Simulation summary

HSE06 hybrid DFT gives P substituting for Cu in stannite Cu2CdSnSe4 in I-42m (25% P) a calculated widest gap near the Fermi level of 0.703 eV and a calculated gap between filled and empty levels of 0.703 eV. In experiments on undoped Cu2CdSnSe4 (I-42m), the band gap is 0.98 eV.
r2SCAN+SOC predicts that a Si_Ge center in ScZn2Ge in #123 (on 1 of 8 sublattice sites) has a density of states within about 0.4 eV of the Fermi level of 0.279 states/eV per atom.
PET-OMat-S (machine-learned potential) predicts that the (100) surface of Ca4Zn3In in I4/mmm (5.2 Å film) has a surface energy of 0.56 J/m2.
r2SCAN meta-GGA gives the (110) surface of Ti3Au5 in P4/mmm (12.0 Å film) a density of states within about 0.2 eV of the Fermi level of 0.607 states/eV per atom, a spin polarisation near the Fermi level of 6.94 % and a largest spin moment on one atom of 1.204 μB.
MACE-MPA-0 (machine-learned potential) gives a V_S (q = 0) center (site 5 of 5) in Hf2Zr2TaS10 in #164 (vs. pure elements, 45 atoms/cell) (remark: doubtful: it includes the strain energy of another functional's geometry) a formation energy of 3.02 eV.
r2SCAN meta-GGA gives Be6Nb8V in #6 (far configuration) a shortest distance between the two V atoms of 5.550 Å.
r2SCAN meta-GGA predicts that Ni2GaS3 in Cc has a density of states within about 0.4 eV of the Fermi level of 0.774 states/eV per atom.
r2SCAN meta-GGA gives CoNi7 in #225 a net magnetic moment of 0.89 μB/atom.
GGA-PBEsol predicts that a neutral Si-on-Pd antisite in Pd2Ni3GeSi3 in Amm2 (36-atom cell) has a density of states within about 0.4 eV of the Fermi level of 0.384 states/eV per atom.
PET-OMat-S (machine-learned potential) gives Y4IrAg3 in P4/mmm a formation energy of -0.48 eV/atom.
GGA-PBEsol predicts that a Sn_In center (site 3 of 3) in Sc3In3Ga2N8 in #6 (on 1 of 6 sublattice sites) has a substitution energy of 0.66 eV.
PET-OMAD-S (machine-learned potential) gives a Bi_Te (q = 0) center (site 4 of 5) in La4BiTe7 in #115 (vs. pure elements, 24 atoms/cell) a formation energy of 1.28 eV.
r2SCAN meta-GGA gives the Co2Cu5(11-20) surface in #166 (5.0 Å thick film) a mean distance to the nearest neighbour of 2.405 Å, a distance between the film's outermost nuclei of 3.630 Å and a shortest distance between two atoms of 2.327 Å.
SG4 predicts that the WRh2(001) surface in #141 (11.5 Å thick film) (remark: doubtful: it includes the strain energy of another functional's geometry) has a surface energy of 3.58 J/m2.
r2SCAN+rVV10 gives a Pb_Ge center in Hf4Co7Ge6 in #229 (on 1 of 12 sublattice sites) a density of states within about 0.4 eV of the Fermi level of 0.503 states/eV per atom.
HISS predicts that Ca2PtPd3Ga4 in #115 has a density of states within about 0.4 eV of the Fermi level of 0.370 states/eV per atom.
HSEsol gives a two-dimensional crystal of magnesium iodide in #156 (2-layer slab) a calculated band gap of 4.48 eV.
r2SCAN meta-GGA predicts that Ni substituting for Zn (site 1 of 3) in Mg3La2Zn3 in R3m (1 in 12) has a density of states within about 0.4 eV of the Fermi level of 0.435 states/eV per atom.
GGA-PBEsol predicts that a (101) film of NiAu2Zn3 (about 9 Å thick (on the ordered crystal's own axes), with Pd for the outermost Au) (remark: doubtful) has a density of states within about 0.2 eV of the Fermi level of 0.373 states/eV per atom.
HSE06 hybrid DFT predicts that a V_Se (q = 0) center (next to 2 Cd and 2 Zn) in Cd3HgZn2Se6 in #8 (36-atom simulation cell) has a mean outward shift of the defect site's first shell of neighbours of -0.039 Å and a largest shift of a host atom of 0.743 Å.
HSE12s gives the Co2AgCu(11-20) surface in #160 (5.2 Å thick film) (remark: doubtful: it includes the strain energy of another functional's geometry) a surface energy of 0.97 J/m2.
mBEEF predicts that the (110) surface of Ba2MgBi2 in Cmc21 (19.2 Å film) has an ionization energy of 3.00 eV.
DFT-LDA predicts that Mg3Hf3Zr in P63/m has a density of states within about 0.4 eV of the Fermi level of 0.870 states/eV per atom.
PET-OMat-S (machine-learned potential) gives Mg2Ag2In in #127 a lowest optical phonon at the zone centre (negative if imaginary) of 43.16 cm⁻¹.